Computed values

At the PET-OMat-S (machine-learned potential) level, monoclinic GaAl₃N₄ (gallium aluminum nitride) (space group C2/m) (external pressure of 8 GPa) shows a directionally averaged lattice thermal conductivity κL at 300 K of 25.38 W/(m K) and a directionally averaged lattice thermal conductivity at 300 K without isotope scattering of 25.56 W/(m K).
At the r²SCAN level, tetragonal Au-Ag-Ga compound Au₂AgGa (space group I4/mmm) shows a calculated density of 13.90 g/cm^3, a mean nearest-neighbor separation of 2.871 Å, a lattice parameter along the a axis of 4.146 Å, a unit-cell edge length c of 7.948 Å and a ⟨dNN⟩ (Au site, 12-fold coordination) of 2.891 Å.
At the PET-MAD-S 1.6 (machine-learned potential) level, Ta3MoW4 (space group Cmmm) shows an incompressibility of 192 GPa.
At the HSEsol level, tetragonal Hf-Au-Ag compound Hf₂AuAg₃ (space group P4mm) shows a computed E_gap of 0.0 eV.
According to PBEsol, Ba2AgAu4As3 (space group P-4m2) has a ΔHf of -0.5 eV per atom.
Measurements on unstrained MnSe2 (cubic, Pa-3) find an ordered moment of 5 μB (for Mn, 4.2 K). According to HSE06, MnSe2 (space group P63/mmc) (on the lattice of VSe2) has a D(E) averaged from about 0.2 eV below to about 0.2 eV above EF of 0.263 states/eV per atom, a spin polarization ratio near the Fermi energy of 100 % and a maximum local spin moment of 3.777 μB.
At the PET-MAD-S 1.6 (machine-learned potential) level, Hf2Ge (space group I4/mcm) (+1% uniaxial strain along [110]) shows a mean atomic volume of 19 A^3/atom.
At the LDA level, tetragonal Mg₂AgGaSe₄ (magnesium silver gallium selenide) (space group I-42m) shows a hole eff. mass (directional harmonic avg.) of 0.340 m_0.
According to r²SCAN, orthorhombic Hf₂TaIrO₈ (hafnium tantalum iridium oxide) (space group Cmm2) has a mean atomic volume of 12 A^3/atom.
According to r²SCAN, monoclinic HgGa₂S₂Se₂ (space group C2) (under +4.5% shear between [100] and [010]) has a static εr of 12.
According to r²SCAN, orthorhombic Pb₂Sb₂O₄BrCl (space group Amm2) (uniaxial strain ∥ [001]: +1.6%, transverse dimensions constant) has a computed E_gap of 2.4 eV.
When LuVO4 (I41/amd) is measured, the highest zone-centre phonon is 900 cm⁻¹ (single crystal, polarized micro-Raman spectroscopy). At the MACE-MPA-0 (machine-learned potential) level, zircon lutetium orthovanadate (remark: without LO-TO splitting) shows a maximum zone-center phonon frequency (no LO-TO splitting) of 881 cm-1.
At the HSE06 level, cubic Ta-Cr-Fe compound Ta₂CrFe (space group Fm-3m) ((001) plane strained biaxially by +1%) shows a computed E_gap of 0.0 eV.
According to r²SCAN, tetragonal Pt₂SSe (space group P-4m2) ([110] axis strained uniaxially by -3%) has a computed E_gap of 0.4 eV.
At the r²SCAN level, TiTaMg2 (space group P4/mmm) shows a calculated density of 6.015 g/cm^3, a mean nearest-neighbor separation of 2.837 Å, a lattice parameter along the a axis of 2.837 Å, a unit-cell edge length c of 9.517 Å and a ⟨dNN⟩ (Mg site, 12-fold coordination) of 3.020 Å.
At the HSE06 level, orthorhombic CdMg₂STe₂ (space group C222) shows a computed E_gap of 1.4 eV.